Formula, Space group, experiment, Method, V/N [Å³/atom]
Al2C4Ta3W3, No. 164, -, DFT (PBE), 13.0
rock-salt InSb, Fm-3m, InSb (F-43m): volume = 34.12 Å³/atom (diffraction), SevenNet-l3i5 (machine-learned potential), 29.0
Ca3OSi, No. 74, Ca3OSi (Pnma): volume = 20.98 Å³/atom (diffraction), DFT (PBE), 21.1
LaMgO4Y, No. 107, -, DFT-LDA, 12.3